DFT results

r2SCAN+rVV10 run on C3I3P3 (R-3c), at 3 GPa finished: effective mass of electrons = 0.54 m_e
r2SCAN run on Co3B2 (P4/mbm), at 6 GPa finished: computed band-gap energy = 0.0 eV
MN12-SX run on rocksaline MgWN2, +1% biaxial strain in the (0001) plane finished: computed band-gap energy = 1.4 eV
SevenNet-0 (machine-learned potential) run on Cu2AlBS4 (Fmm2) finished: V/N = 16 Å^3/atom
SevenNet-l3i5 (machine-learned potential) run on CrFe5Pt (R3m) (remark: without LO-TO splitting) finished: highest Γ-point phonon frequency = 456 1/cm
r2SCAN+rVV10 run on RuCo3Ni3 (R3m), +2.25% biaxial strain in the (0001) plane finished: spin polarization near the Fermi level = -56.49 %, largest atomic spin magnetic moment = 2.037 μB
HSE06 run on AgSnTlS3 (Cmcm), +0.8% biaxial strain in the (001) plane finished: computed band-gap energy = 1.0 eV
OFR2 run on delafossite PdCoO2 (R-3m), +2% uniaxial strain along [0001] finished: mean density of states in a window of roughly ±0.2 eV centred on E_F = 0.170 states/eV per atom, mean Fermi velocity ⟨v_F⟩ = 5.064 10⁵ m/s
r2SCAN run on B19 MoRh, -1.2% uniaxial strain along [100] finished: V/N = 14 Å^3/atom
HSE06 run on Sr2FeTaO6 (P4/mmm), +3% biaxial strain in the (001) plane finished: largest atomic spin magnetic moment = 4.254 μB
HSE06 run on RbCaH3 (Pm-3m), +1.6% biaxial strain in the (001) plane (remark: doubtful) finished: reciprocal of the direction-averaged inverse hole effective mass = 1.890 m_e
vdW-DF2 run on Y4In2O (P21/m), -2% biaxial strain in the (001) plane finished: computed band-gap energy = 0.0 eV
r2SCAN run on Ba2IrO4 (I4/mmm), +0.8% biaxial strain in the (100) plane finished: V/N = 15 Å^3/atom
LDA run on ZnInGaSnN4 (Amm2), Cm order with 50% unlike pairs (remark: doubtful: it includes the strain energy of another functional's geometry) finished: formation energy from the elements = -0.3 eV/atom
rev-vdW-DF2 run on HgO (P3221), -1.5% biaxial strain in the (10-10) plane finished: V/N = 16 Å^3/atom; vs experiment: unstrained HgO (Imm2): volume = 16.13 Å³/atom (diffraction)
LAK run on Lu6O6SeS2 (P-31m) (remark: doubtful: it includes the strain energy of another functional's geometry) finished: formation energy from the elements = -3.4 eV/atom